Simulation summary

We ran LDA on a (100) slab of orthorhombic Ga2AlN3 (No. 36) (14.2 Å film) and found that its electron affinity is 3.86 eV. We ran HSE12s on W2Mo3S4Se6 (Cm) (remark: doubtful: the k-points may have missed a band edge, or a crossing of bands) and found that its calculated smallest direct gap is 2.010 eV. When 2H-NiBaO3 is calculated with TM, the volume is 13.1 Å³ per atom. Experimentally, it has a volume of 13.20 Å³/atom (diffraction). We ran HSE06 on S_O (5-fold site) in monoclinic MgSr2TeO6 (No. 12) (1 in 24) and found that its calculated widest gap near the Fermi level is 4.059 eV and its calculated gap between filled and empty levels is 4.059 eV. When a neutral O vacancy (next to 2 Hf and 1 Ir) in Hf2WIrO8 (Cmmm) (24-atom cell, from the pure elements) is calculated with GAM (remark: doubtful), the defect formation energy is 4.12 eV. When the (010) surface of Li2NbO3 (C2/m) (4.4 Å film) is calculated with r2SCAN+D3(BJ)-ATM, the surface energy is 2.09 J/m². We ran MACE-MPA-0 (machine-learned potential) on Ni and found that its bulk modulus is 216 GPa. Experiment gives it a bulk modulus of 190 GPa (fcc). We ran PBEsol on Ga_Al⁰ (site 2 of 2) in tetragonal ordered IrGa0.2Al0.8 (No. 123) (40-atom cell, from the pure elements) and found that its defect formation energy is 1.10 eV. When Vac_Li⁰ in orthorhombic ordered Rb0.5Li0.5Br (No. 71) (40-atom cell, from the pure elements) is calculated with r2SCAN+D4, the defect formation energy is 4.43 eV. We ran r2SCAN+D3(BJ) on IrNi3Se8 (P-3m1) and found that its lattice constant a is 7.173 Å, its lattice constant c is 4.980 Å, its density is 7.483 g/cm³, its mean distance to the nearest neighbour is 2.393 Å and its mean spacing of the layers is 4.980 Å. When monoclinic Bi12Sn3S19Cl2 (No. 8) (close pair) is calculated with MS0 (remark: doubtful: it includes the strain energy of another functional's geometry), the interaction energy of the pair (negative for attraction) is 0.127 eV. When a (100) slab of monoclinic NiTi2As (No. 11) (9.3 Å film) is calculated with HSE06, the density of states within about 0.2 eV of the Fermi level is 0.585 states/eV per atom. When a neutral Ag vacancy in Ag3VSe4 (P-43m) (32-atom cell) is calculated with r²SCAN, the calculated widest gap near the Fermi level is 0.676 eV and the calculated gap between filled and empty levels is 0.000 eV. When Hf6In2S (Fm-3m) is calculated with PBEsol, the longitudinal speed of sound in a polycrystal is 3.980 km/s, the transverse speed of sound in a polycrystal is 2.091 km/s and the elastic Debye temperature is 252.5 K. We ran PBEsol on orthorhombic GaNiV4 (No. 65) and found that its volume is 12.6 Å³ per atom. When a (010) slab of orthorhombic Ti6O (No. 65) (12.2 Å film) is calculated with r²SCAN, the density of states within about 0.2 eV of the Fermi level is 0.979 states/eV per atom. We ran r²SCAN on Vac_Zn⁰ in hexagonal GaZnFe4C2 (No. 187) (32-atom cell) and found that its density of states within about 0.4 eV of the Fermi level is 0.452 states/eV per atom, its spin polarisation near the Fermi level is -50.08 %, its net spin moment of the cell is 24.19 μB and its largest spin moment on one atom is 1.719 μB. We ran HSE06 on a (100) slab of orthorhombic Cu2O (No. 63) (7.4 Å film) and found that its surface energy is 0.39 J/m². We ran PBEsol on Ga_Si (site 1 of 3) in trigonal Co6TiSi6 (No. 162) (1 in 18) and found that its density of states within about 0.4 eV of the Fermi level is 0.688 states/eV per atom, its spin polarisation near the Fermi level is -0.85 % and its largest spin moment on one atom is 0.266 μB. When Sn_In (site 2 of 2) in tetragonal In3AuTi4 (No. 123) (1 in 12) is calculated with r2SCAN+SOC, the density of states within about 0.4 eV of the Fermi level is 0.845 states/eV per atom. We ran LDA on trigonal Al5In6GeP10Sb2 (No. 156) (middle pair) and found that its density of states within about 0.4 eV of the Fermi level is 0.131 states/eV per atom. When a neutral Ga vacancy in Ba2GaSnP (P-1) (30-atom cell, from the pure elements) is calculated with PBEsol, the defect formation energy is 1.04 eV. We ran PBEsol on Hf_Ti in cubic PtCoMnTi (No. 216) (1 in 8) and found that its lattice constant a is 6.034 Å, its mean distance from the doped site to its 8 nearest neighbours is 2.667 Å and its change in volume per atom is 1.226 %. When Vac_Ni⁰ (site 1 of 2) in tetragonal Ni2CuMg5O8 (No. 123) (32-atom cell) is calculated with PBEsol+DMFT, the largest lasting moment of a d shell in the paramagnet is 1.867 μB and the largest instantaneous moment of a d shell is 1.901 μB. When orthorhombic AlGaSc (No. 62) is calculated with r²SCAN, the lattice constant a is 6.666 Å, the lattice constant b is 4.063 Å, the lattice constant c is 7.962 Å, the density is 4.363 g/cm³, the mean distance to the nearest neighbour is 2.638 Å and the shortest distance between two atoms is 2.539 Å. When Si_i⁰ in orthorhombic UBaSi2O8 (No. 63) (24-atom cell) is calculated with BLYP+U+D3(BJ)-ATM (remark: doubtful: differences from other cells or methods may come from unequal k-meshes, smearings or other settings), the largest spin moment on one atom is 0.732 μB. When P_In⁰ in orthorhombic AlGa2InP4 (No. 25) (32-atom cell) is calculated with PBEsol, the mean outward shift of the defect site's first shell of neighbours is -0.107 Å and the largest shift of a host atom is 0.149 Å. We ran rVV10 on monoclinic ordered SbSe0.5S1.5 (No. 8) and found that its volume is 25.6 Å³ per atom. When P_Ge (site 4 of 4) in tetragonal Sn5Ge7 (No. 115) (1 in 14) is calculated with r2SCAN+SOC, the density of states within about 0.4 eV of the Fermi level is 0.187 states/eV per atom. We ran HSE06 on monoclinic InRbP (No. 12) and found that its lattice constant a is 11.34 Å, its lattice constant b is 4.191 Å, its lattice constant c is 8.540 Å, its density is 4.380 g/cm³, its mean distance to the nearest neighbour is 2.868 Å and its β of the conventional cell is 120.2 °. When a (001) slab of orthorhombic Zn2PdBa (No. 63) (11.3 Å film) is calculated with r²SCAN, the mean distance to the nearest neighbour is 2.701 Å, the distance between the film's outermost nuclei is 10.05 Å and the shortest distance between two atoms is 2.510 Å. When hexagonal Ti3Zr3Ge2P (No. 189) is calculated with optB86b-vdW (remark: doubtful: it includes the strain energy of another functional's geometry), the energy of formation is -0.97 eV per atom.